Simulation summary

At the DFT-PBE level, Cu2LiP2 (space group I4/mmm) ([001] axis strained uniaxially by +1.2%) shows a unit cell dimension a of 3.879 angstrom, a c of 9.636 angstrom, a ρ of 4.490 g/cm^3, an average distance from each atom to its closest neighbor of 2.395 angstrom, a smallest first-neighbour distance of copper of 2.350 angstrom and a longest Cu bond length in the first coordination shell of 2.350 angstrom. As measured, unstrained Cu2LiP2 (I4/mmm) has a = 3.887, c = 9.55 Å (diffraction).